Computed values

A La-for-Sr substitution (La_{Sr}) in MnZrSr2O6 (space group Fm-3m) (sublattice concentration 1/8) was studied in r²SCAN-L (remark: not the ground state), where its net spin magnetization integrated over the cell equals 11 Bohr magnetons and its largest atomic spin magnetic moment equals 2.468 Bohr magnetons.
Within N12, the (11-20) face of TiNa2TeO6 (space group R-3) (film 10.8 angstroms in thickness) is found to have a VBM depth below vacuum of 6.52 eV.
Within AM05, the (100) surface of Rb2PdH4 (space group P42/mnm) (5.8 Å film) (remark: doubtful: it includes the strain energy of another functional's geometry) is found to have a surface energy γ of 0.18 J/m2.
Within r2SCAN, Sr6As2PAt3 (space group C2/m) is found to have a compression modulus of 29 GPa.
Within MACE-MPA-0 (machine-learned potential), a neutral Hf monovacancy (V_{Hf}) (6-fold site) in Co4Hf3Si4 (space group Immm) (relative to the pure elements, supercell of 33 atoms) is found to have a formation energy of 3.77 eV.
BaSi (space group Pnma) was studied in vdW-DF-cx (remark: doubtful: it includes the strain energy of another functional's geometry), where its E_f equals -0.52 eV/atom. As measured, BaSi (Cmcm) has a formation enthalpy of -100 kJ/mol (give or take 0.03, by Knudsen effusion).
The (001) surface of Ni5GeAs2 (space group Immm) (5.6 Å film) was studied in r2SCAN, where its density of states within about 0.2 eV of the Fermi energy equals 0.910 states/eV per atom.
A (110) slab of IrYb (approximately 12 Å thick) was studied in PBEsol, where its work function Φ equals 3.64 eV.
Within r2SCAN, a Pb-for-Nb substitution (Pb_{Nb}) in Cr3Si-type PtNb3 (x_Pb = 4.17%) is found to have a density of states within about 0.4 eV of the Fermi energy of 0.915 states/eV per atom.
Within AM05, a Re-for-Pb substitution (Re_{Pb}) in rutile PbO2 (sublattice concentration 1/8) (remark: doubtful: it includes the strain energy of another functional's geometry) is found to have a substitution energy of -3.13 eV.
Within SevenNet-l3i5 (machine-learned potential), a neutral Sc monovacancy (V_{Sc}) in Co6Sc2B (space group Fm-3m) (relative to the pure elements, supercell of 36 atoms) is found to have a formation energy of 3.11 eV.
Within rVV10, a two-dimensional crystal of MoNbS3Se (space group Pm) (1 layer thick) (remark: doubtful) is found to have a work function Φ of 5.89 eV.
AuMg2Sr (space group Cmcm) was studied in BEEF-vdW (remark: doubtful: it includes the strain energy of another functional's geometry), where its E_f equals -0.46 eV/atom.
An Al-for-Ge substitution (Al_{Ge}) in Au3BaGe (space group C2/m) (sublattice concentration 1/6) was studied in HSE06, where its substitution energy equals -0.48 eV.
Within r²SCAN+rVV10, Pb4O2SBr2 (space group C2/m) is found to have an E_f of -1.21 eV/atom.
SnGaFe12 (space group P2/m) was studied in vdW-DF2, where its calculated bandgap energy equals 0.00 eV.
Al2InNAs2 (space group Cm) was studied in PBEsol, where its density of states within about 0.2 eV of the Fermi energy equals 0.091 states/eV per atom.
The (110) face of ZnCu2Zr (space group Fm-3m) (film 10.8 angstroms in thickness) was studied in HSE06, where its density of states within about 0.2 eV of the Fermi energy equals 0.309 states/eV per atom.
Within HSE03, Cu2Pd5Hf (space group C2/m) is found to have a density of states within about 0.4 eV of the Fermi energy of 0.222 states/eV per atom.
A Hf-for-Sn substitution (Hf_{Sn}) in Ruddlesden–Popper Sn2Ba3O7 (sublattice concentration 1/4) was studied in HSE06, where its calculated largest gap near E_F equals 4.400 eV and its calculated energy of the lowest unoccupied state relative to the highest occupied state equals 4.400 eV.
Within r2SCAN, an Y-for-La substitution (Y_{La}) in AlMnLa3S7 (space group P63) (sublattice concentration 1/6) (remark: not the ground state) is found to have a net spin magnetization integrated over the cell of 10 Bohr magnetons and a largest atomic spin magnetic moment of 4.391 Bohr magnetons.
Pt2Eu3 (space group R-3) was studied in PBEsol, where its density of states within about 0.4 eV of the Fermi energy equals 4.398 states/eV per atom, its spin polarization near the Fermi level equals 91.33 % and its largest atomic spin magnetic moment equals 6.685 Bohr magnetons.
Within HSE06, the (100) face of PdRhAs (space group P4/nmm) (film 5.8 angstroms in thickness) is found to have a calculated bandgap energy of 0.00 eV.
A neutral Sc monovacancy (V_{Sc}) in In3Ir2Sc3 (space group P-62m) (relative to the pure elements, supercell of 24 atoms) was studied in HSE06 (remark: doubtful: it includes the strain energy of another functional's geometry), where its formation energy equals 4.19 eV.
A (111) slab of V (approximately 8 Å thick) was studied in r2SCAN, where its density of states within about 0.2 eV of the Fermi energy equals 1.587 states/eV per atom.
A neutral Cu-on-Y antisite in Y2CuSe (space group R-3m) (28-atom cell, from the pure elements) was studied in PET-MAD-S 1.6 (machine-learned potential), where its formation energy equals 1.98 eV.
Within PBEsol, the (010) face of AlCo3Mn2 (space group Cmmm) (film 17.8 angstroms in thickness) is found to have a surface energy γ of 3.06 J/m2.
The (11-20) face of HgAs2 (space group P-3m1) (film 7.4 angstroms in thickness) was studied in vdW-DF3-opt2, where its calculated min. direct gap equals 0.776 eV.
Within PBEsol, a Re-for-Zn substitution (Re_{Zn}) in cubic ZnO2 (sublattice concentration 1/8) is found to have a net spin magnetization integrated over the cell of 7 Bohr magnetons and a largest atomic spin magnetic moment of 0.654 Bohr magnetons.
Co substituting for P in Zn2PN3 (space group Cmc21) (1 in 6) was studied in GW (G0W0@HSE06), where its calculated largest gap near E_F equals 2.701 eV and its calculated energy of the lowest unoccupied state relative to the highest occupied state equals 2.701 eV. When undoped Zn2PN3 (Cmc21) is measured, the band gap is 3.8 eV (powder, 295 K, diffuse reflectance).
The (11-20) face of InScS2 (space group R-3m) (film 7.4 angstroms in thickness) was studied in LAK, where its VBM depth below vacuum equals 4.91 eV.
AlCu2Ta (space group P4mm) was studied in r2SCAN, where its density of states within about 0.2 eV of the Fermi energy equals 0.351 states/eV per atom and its mean magnitude of the group velocity on the Fermi surface equals 6.248 10⁵ m/s.